DFT results

1. Cr1 Ga4 Ti4 W1 [P4/m]: BLYP theoretical band gap 0.00 eV
2. C3 N6 Sc1 Y1 [P2$_1$/m], 2 + 2 superlattice: hybrid DFT (HSE06) theoretical band gap 3.28 eV
3. Cl2 Cu2 I1 Rb1 [P2$_1$/m]: r²SCAN0 theoretical band gap 4.45 eV
4. In2Ga2P2AsSb [C2], 3 + 3 superlattice: hybrid DFT (HSE06) theoretical band gap 1.01 eV
5. BaSrCuO3 [Pmmn], 2 + 2 superlattice: hybrid DFT (HSE06) theoretical band gap 0.00 eV
6. Au1 Bi1 Ca1 [P6$_3$mc]: hybrid DFT (HSE06) theoretical band gap 0.00 eV
7. cubic LaAlO$_3$: GW (G₀W₀@HSE06) theoretical band gap 5.27 eV; vs experimental value: LaAlO3 (rhombohedral perovskite, R-3c): band gap = 5.5 eV (single crystal, 300 K, VUV optical absorption)
8. La4 S3 Se3 [Pm], 1 + 1 superlattice: hybrid DFT (HSE06) theoretical band gap 1.46 eV
9. Ag [Im-3m]: hybrid DFT (HSE06) theoretical band gap 0.00 eV; vs experimental value: Ag (Fm-3m): band gap = 0 eV (a metal, no gap)
10. Al2 Cr5 Mo1 [P-4m2]: TM theoretical band gap 0.00 eV
11. LuScSe2 [P-6m2], 2 + 2 superlattice: DFT (PBEsol) theoretical band gap 0.00 eV
12. Co2 Cu3 Pd3 [Pmmm], 1 + 1 superlattice: HISS theoretical band gap 0.00 eV